With LDA, we obtain for InBi2N3 (P-3m1) an atomic volume of 14.9 Å^3/atom.
With LDA, we obtain for Zn3CdS3Se (R3m) a calculated energy band gap of 1.30 eV.
With PBEsol, we obtain for Zr2NbRu3Si3 (Amm2) (-3% uniaxial strain along [010]) a calculated energy band gap of 0.00 eV.
With PBE, we obtain for GeSi11 (Cm) (+2.4% biaxial strain in the (001) plane) an atomic volume of 21.5 Å^3/atom.
Calculations on nickelous bromide (R-3m) ((0001) plane strained biaxially by +2.4%) with PBE+D3(BJ) yield a lowest zone-center optical phonon frequency (negative if imaginary) of 101.5 cm^-1.
Calculations on In2Ga2Sr (Imm2) ((010) plane strained biaxially by -1.6%) with PBEsol yield a DOS near E_F (about ±0.2 eV) of 0.317 states/eV per atom.
Calculations on Al2GaN3 (P6_3mc) (sheared by +3.6% between the [1-100] and [0001] axes) with revPBE+D3(BJ) yield a directionally averaged hole effective mass (harmonic mean) of 0.773 m0.
With PBE, we obtain for Nb2LiNaO6 (R3) ((11-20) plane strained biaxially by -0.8%) a lattice parameter c of 13.91 Å, a D_calc of 4.431 g/cm3, an average nearest-neighbor distance of 1.957 Å, a minimum first-shell distance around Na of 2.319 Å, a longest Na bond length in the first coordination shell of 2.549 Å and a lattice strain Δd/d_0 of the (11-20) planes of 0.576 %.
With PET-OMat-S+D3(BJ) (machine-learned potential), we obtain for InSc2Ga3N6 (P3m1) a ΔE_f of -0.74 eV atom⁻¹.
Calculations on CaTaNb2O6 (Amm2) with PBE (remark: doubtful) yield a DOS near E_F (about ±0.2 eV) of 0.323 states/eV per atom.
Calculations on a sheet of Mo2SSe3 (-1.6% biaxial strain in its plane) with optB86b-vdW (remark: doubtful) yield an ionization potential of 5.75 eV.
With HSE06@PBE, we obtain for Al3Ga5Se6S2 (P3m1) ((0001)-plane biaxial strain: +2%, cell clamped out of plane) a calculated lowest direct band-gap energy E_dir of 1.378 eV.
Calculations on InSc3YN5 (Cmmm) with PET-OMat-S (machine-learned potential) yield a ΔE_f of -1.42 eV atom⁻¹.
Calculations on WZrSnS6 (P3m1) with rev-vdW-DF2 yield a DOS near E_F (about ±0.2 eV) of 0.226 states/eV per atom.
With PBE0, we obtain for hafnium(IV) oxide (C2/m) a calculated energy band gap of 7.33 eV. Measurements on HfO2 (phase not stated) find a band gap of 5.68 eV (approximate value).
With PBE, we obtain for PtCu2 (C2/m) a D_calc of 13.37 g/cm3, an average nearest-neighbor distance of 2.584 Å, a lattice parameter along the a axis of 11.41 Å, a lattice constant b of 2.724 Å, a lattice parameter c of 5.316 Å and a lattice angle β of the conventional cell of 104.3 degrees.
Calculations on HfV2WN2 (P4mm) with PET-OMat-S (machine-learned potential) yield a ΔE_f of -0.75 eV atom⁻¹.
With PBE, we obtain for LiYOSe (P3m1) (in the YLiOTe lattice) (remark: without LO-TO splitting) a top zone-centre optical mode of 438 cm^-1.
With LDA, we obtain for ordered Hf0.5Zr0.5O2 (P-4m2) (uniaxial ε_[110] = +1.6%, ε_⊥ = 0) a total energy per atom referenced to zero strain of 4.059 meV atom⁻¹ and an applied uniaxial stress (σ > 0 for tension) of 8.061 GPa.
With PBEsol, we obtain for wurtzite cadmium(II) telluride (Cmc2₁ starting structure) a bulk modulus B of 42 GPa. As measured, CdTe (zincblende, F-43m) has a bulk modulus of 42 GPa (powder, high-pressure XRD).
Calculations on TiZrHf2O8 (Cmm2) ([100] axis strained uniaxially by -1%) with PET-MAD-S 1.6 (machine-learned potential) yield an atomic volume of 12.0 Å^3/atom.
Calculations on Bi2SbTe3 (P-3m1) (-2.4% biaxial strain in the (0001) plane, other dimensions held) with r2SCAN+rVV10 yield a calculated energy band gap of 0.00 eV.
With PBEsol, we obtain for α-WB (I41/amd) (-2% uniaxial strain along [110]) a total energy per atom referenced to zero strain of 8.019 meV atom⁻¹ and an applied uniaxial stress (σ > 0 for tension) of -12.43 GPa.
With PBE0@PBE, we obtain for Pb2LaTaO6 (Pmm2) a calculated energy band gap of 3.60 eV.
Calculations on InPd2BiSb2 (R3m) with PET-OMat-S (machine-learned potential) yield an atomic volume of 24.4 Å^3/atom.
With PBEsol, we obtain for ordered Cd0.5Zn0.5O (Cm) ((001) plane strained biaxially by +1%) a lattice parameter along the a axis of 17.73 Å, a lattice constant b of 3.394 Å, a lattice parameter c of 5.909 Å, a D_calc of 6.248 g/cm3, an average nearest-neighbor distance of 2.027 Å and a minimum first-shell distance around Zn of 1.955 Å.
Calculations on Cu2CdSnO4 (P-31m) with LDA yield a DOS near E_F (about ±0.4 eV) of 0.170 states/eV per atom.
With r2SCAN+rVV10, we obtain for PbGe2C (P3m1) an atomic volume of 20.0 Å^3/atom.
Calculations on Nb2SrC2 (P2/m) ((010) plane strained biaxially by +1%) with r²SCAN yield a lattice parameter along the a axis of 5.081 Å, a lattice constant b of 3.251 Å, a lattice parameter c of 5.861 Å, a D_calc of 5.535 g/cm3, an average nearest-neighbor distance of 2.231 Å and a minimum first-shell distance around C of 2.017 Å.
With HSE06@PBE, we obtain for ordered Mo0.75W0.25S2 (Pmm2) ((010)-plane biaxial strain: +1.6%, cell clamped out of plane) a calculated lowest direct band-gap energy E_dir of 1.974 eV.
Calculations on a sheet of platinum disulphide with HSEsol yield a calculated energy band gap of 2.57 eV.
With PBEsol, we obtain for Cu2NbYSi4 (P4mm) a DOS near E_F (about ±0.2 eV) of 0.299 states/eV per atom.